Zn₅S₄Te (space group P3m1), -2% uniaxial deformation along [11̄00]
functional: r²SCAN
remark: without LO-TO splitting
top zone-centre optical mode: 342 1/cm

LiMgHgAs (space group F-43m)
functional: PET-OMat-S (machine-learned potential)
remark: without LO-TO splitting
top zone-centre optical mode: 224 1/cm

TaMoPd₁₀ (space group C2/m)
functional: r²SCAN
remark: without LO-TO splitting
top zone-centre optical mode: 230 1/cm

CuAlSnSe₄ (space group I4̄)
functional: LDA
remark: without LO-TO splitting
top zone-centre optical mode: 356 1/cm

NiCu₄ (space group I4/m), (001)-plane biaxial strain: +2.4%
functional: GGA-PBEsol
remark: without LO-TO splitting
top zone-centre optical mode: 241 1/cm

CoZnSn₂O₆ (space group R3)
functional: GGA-PBEsol
remark: without LO-TO splitting
top zone-centre optical mode: 584 1/cm

Pt₃Ni₂Au (space group P4/mmm)
functional: HSE
remark: doubtful; without LO-TO splitting
top zone-centre optical mode: 249 1/cm

InScCu₂O₂Te₂ (space group P4mm), pressure: 15 GPa
functional: HSEsol
remark: without LO-TO splitting
top zone-centre optical mode: 588 1/cm

Ag₂BiGaSe₄ (space group I4̄), lattice fixed to that of Ag₂InGaSe₄
functional: PBE0
remark: without LO-TO splitting
top zone-centre optical mode: 253 1/cm

BiIn₂SbTe₆ (space group Pm), (001)-plane biaxial strain: +3%
functional: r2SCAN+D3(BJ)
remark: without LO-TO splitting
top zone-centre optical mode: 152 1/cm

SiC (space group Cmmm), pressure: 9 GPa
functional: PBEsol+D3(BJ)
remark: doubtful: the k-mesh, or the interpolation on it, may be too coarse; without LO-TO splitting
top zone-centre optical mode: 1462 1/cm
experiment: SiC (3-layer polytype, F-43m) at ambient pressure: highest zone-centre phonon = 795 cm⁻¹ (Raman)

tetragonal GeO₂, sheared by +3.6% between the [001] and [100] axes
functional: HSE
remark: without LO-TO splitting
top zone-centre optical mode: 868 1/cm
experiment: unstrained GeO2 (rutile, P42/mnm): highest zone-centre phonon = 870 cm⁻¹ (single crystal, nonpolarized backscattering Raman)

Rb₂SCl₆ (space group Fm3̄m), -0.5% uniaxial deformation along [111]
functional: GGA-PBEsol
remark: without LO-TO splitting
top zone-centre optical mode: 352 1/cm

GaAl₂P₃ (space group Immm)
functional: HSE
remark: without LO-TO splitting
top zone-centre optical mode: 304 1/cm

Mn₅W (space group C2/m)
functional: GGA-PBEsol
remark: without LO-TO splitting
top zone-centre optical mode: 290 1/cm

ZrSn₃S₃Se₅ (space group P3m1), lattice fixed to that of TiSn₃S₃Se₅
functional: rVV10
remark: without LO-TO splitting
top zone-centre optical mode: 307 1/cm

Ta6Nb (space group R-3)
functional: HSE
remark: without LO-TO splitting
top zone-centre optical mode: 161 1/cm

In₂Al₂As₃Sb (space group R3m)
functional: SG4
remark: without LO-TO splitting
top zone-centre optical mode: 346 1/cm

Ba₂CrSbO₆ (space group Fm3̄m)
functional: PET-OMat-S (machine-learned potential)
remark: without LO-TO splitting
top zone-centre optical mode: 711 1/cm

AuCuSb₂ (space group Amm2)
functional: PET-OMat-S (machine-learned potential)
remark: without LO-TO splitting
top zone-centre optical mode: 164 1/cm

In2Te (space group Cmcm)
functional: r²SCAN
remark: without LO-TO splitting
top zone-centre optical mode: 110 1/cm

Pb₂CuO₂F₂ (space group I4/mmm), lattice fixed to that of Ba₂CuO₂F₂
functional: HSE
remark: without LO-TO splitting
top zone-centre optical mode: 536 1/cm

CsScBiH (space group P3m1)
functional: SG4
remark: without LO-TO splitting
top zone-centre optical mode: 1333 1/cm

NaPS (space group P21/m)
functional: GGA-PBEsol
remark: without LO-TO splitting
top zone-centre optical mode: 539 1/cm

Pt₂CoAl₃ (space group P4/mmm), +0.75% uniaxial deformation along [110]
functional: HSE
remark: without LO-TO splitting
top zone-centre optical mode: 385 1/cm

Pb₂Sn₂SeTe₃ (space group R3m), +1% (0001) biaxial strain, out-of-plane dimension fixed
functional: MACE-MPA-0 (machine-learned potential)
remark: without LO-TO splitting
top zone-centre optical mode: 148 1/cm

Ti4NbWAl6 (space group C2/m)
functional: HSE
remark: without LO-TO splitting
top zone-centre optical mode: 343 1/cm

TiS (space group I4₁md)
functional: GFN1-xTB (tight binding)
remark: without LO-TO splitting
top zone-centre optical mode: 318 1/cm

AgIn3Sb2Te2 (space group P-4m2), +1% biaxial strain in the (001) plane
functional: GAM
remark: without LO-TO splitting
top zone-centre optical mode: 159 1/cm

NbV₃CN₃ (space group P3m1)
functional: PET-OMat-S (machine-learned potential)
remark: without LO-TO splitting
top zone-centre optical mode: 727 1/cm

WRu₂Si (space group P4/mmm)
functional: PET-OMAD-S (machine-learned potential)
remark: without LO-TO splitting
top zone-centre optical mode: 359 1/cm

Zn₂HgSe₂Te (space group Cm)
functional: SOGGA
remark: without LO-TO splitting
top zone-centre optical mode: 212 1/cm